Simulation summary

compound & space group & system & method & remark & result & experimental value \\
\hline
WTiO4 & Cmmm & - & CHGNet 0.3.0 (machine-learned potential) & doubtful: it relaxed to a cell whose proportions differ from the given one's by over 8%; without LO-TO splitting & top zone-centre optical mode 517 1/cm & - \\
orthorhombic SnSi2CGe2 & Imm2, no. 44 & (001) plane strained biaxially by +2%, remaining dimensions unchanged & DFT (PBEsol) & - & mean NN distance 2.257 Å; shortest C–X distance (X in the first shell) 2.061 Å; maximum first-shell bond length around carbon 2.295 Å & - \\
monoclinic Hf3CoPd2Si3 & P2_1/m, no. 11 & - & DFT (PBE) & - & mean atomic volume 15.7 Å3/atom & - \\
monoclinic WPtS2Se2 & C2/m, no. 12 & under 1 GPa & DFT-LDA & - & DOS near EF (about ±0.2 eV) 0.453 states/eV per atom & - \\
LiMg14Hf & Amm2 & - & DFT (PBE) & doubtful: it includes the strain energy of another functional's geometry & formation enthalpy 0.05 eV atom⁻¹ & - \\
monoclinic NaMgBO3 & C2/c, no. 15 & - & r2SCAN+rVV10 & doubtful & mh* (harmonic average over directions) 1.651 m_0 & - \\
SnMoSe4 & - & 2D sheet & DFT (PBE) & - & electron work function 5.31 eV & - \\
monoclinic WMoS3Se & Cm, no. 8 & (100) plane strained biaxially by -1% & DFT-LDA & - & calculated lowest direct band-gap energy E_dir 1.312 eV & - \\
monoclinic HgZn4S3Se2 & Cm, no. 8 & - & Stillinger-Weber (force field) & without LO-TO splitting & top zone-centre optical mode 456 1/cm & - \\
monoclinic In2BAlSbAs3 & Cm, no. 8 & - & MACE-MPA-0 (machine-learned potential) & - & min. optical phonon freq. at Γ (imag. as negative) 42.46 1/cm & - \\
Si3TiO8 & Cmmm & - & DFT (r2SCAN) & - & calculated VBM–CBM gap 2.61 eV & - \\
tetragonal Ca2Al3As3 & P4mm, no. 99 & - & SevenNet-0 (machine-learned potential) & - & bulk modulus K 51 GPa & - \\
tetragonal Zn3SeTe2 & I-4m2, no. 119 & - & MACE-MPA-0 (machine-learned potential) & - & elastic stiffness c44 29.76 GPa; isotropic Poisson ratio (VRH) 0.305; longitudinal acoustic velocity (polycrystalline average) 3.805 km/s; S-wave velocity of the polycrystalline material 2.014 km/s; θD^el 221.3 K & - \\
14H-SiC & - & (0001) plane strained biaxially by -0.8% & DFT (PBEsol) & - & relative change in the (0001) interplanar spacing 0.182 % & - \\
trigonal LaSbIn2O6 & P-3m1, no. 164 & - & PBE0@PBE & - & calculated lowest direct band-gap energy E_dir 4.234 eV & - \\
rock-salt HfN & Fm-3m & - & optB86b-vdW & - & mean atomic volume 11.5 Å3/atom & volume = 11.53 Å³/atom (diffraction) \\
delta-NbN & - & - & DFT (PBEsol) & - & isotropic Poisson ratio (VRH) 0.321; longitudinal acoustic velocity (polycrystalline average) 7.825 km/s; S-wave velocity of the polycrystalline material 4.020 km/s; θD^el 612.3 K & Poisson's ratio = 0.26 (sound velocity), Debye temperature = 363 K (calorimetric, heat capacity); NbN (hexagonal epsilon-NbN, P63/mmc): longitudinal speed of sound = 8.77 km/s (ceramic, 300 K, ultrasonic interferometry), transverse speed of sound = 4.91 km/s (ceramic, 300 K, ultrasonic interferometry) \\
tetragonal YGaO3 & I4/mcm, no. 140 & - & SevenNet-0 (machine-learned potential) & - & mean atomic volume 11.3 Å3/atom & - \\
tetragonal Ca2RuTaO6 & P4/mmm, no. 123 & under 12 GPa & DFT (PBEsol) & - & unit cell dimension a 3.873 Å; cell parameter along the c axis 7.712 Å; calculated density 6.576 g/cm³; mean NN distance 2.050 Å; ⟨dNN⟩ (Ru site, 6-fold coordination) 1.938 Å & - \\
tetragonal CoNiCu2 & P4mm, no. 99 & (001) plane strained biaxially by -1.2% & DFT (PBEsol) & - & net spin moment 0.49 μB/atom & - \\
tetragonal Co2Ni3Si10 & I4/mmm, no. 139 & - & GFN1-xTB (tight binding) & - & mean atomic volume 14.4 Å3/atom & - \\
Sc2As2SeS3Te2 & - & 2D sheet, cell parameters taken from Sc2Sb2SeS3Te2 & DFT (PBEsol) & doubtful & EA 4.92 eV & - \\
monoclinic HfTi3O8 & C2/m, no. 12 & - & DFT (PBEsol) & - & mh* (harmonic average over directions) 2.604 m_0 & - \\
monoclinic Pb5STe4 & C2/m, no. 12 & - & DFT-LDA & doubtful & electron effective mass 0.12 m_0 & - \\
orthorhombic Pb2AlNbO6 & Amm2, no. 38 & - & DFT (PBE) & doubtful & electron effective mass 0.84 m_0 & - \\
cubic TiCo & Pm-3m, no. 221 & - & DFT-LDA & doubtful: it includes the strain energy of another functional's geometry & formation enthalpy -0.42 eV atom⁻¹ & formation enthalpy = -82.6 kJ/mol (298 K, direct synthesis calorimetry) \\
MoSeTe & R3m & - & SevenNet-0+D3(BJ) (machine-learned potential) & - & elastic stiffness c44 10.33 GPa; isotropic Poisson ratio (VRH) 0.344 & - \\
trigonal Sn4Si4C5Ge3 & P3m1, no. 156 & - & r2SCAN+rVV10 & - & DOS near EF (about ±0.4 eV) 0.135 states/eV per atom & - \\
LiOH & P4/nmm & -2.4% uniaxial strain along [110] & PBEsol+D3(BJ) & - & calculated VBM–CBM gap 4.27 eV & - \\
tetragonal TiNbN2 & P4/mmm, no. 123 & - & DFT (r2SCAN) & doubtful: it includes the strain energy of another functional's geometry & formation enthalpy -1.51 eV atom⁻¹ & - \\
triclinic CuCo2As2O8 & P1, no. 1 & - & PBE+U & - & max. atomic spin moment ms 2.750 Bohr magnetons & - \\
In4Al2NSb5 & P3m1 & - & MACE-MPA-0 (machine-learned potential) & - & min. optical phonon freq. at Γ (imag. as negative) -40.43 1/cm & - \\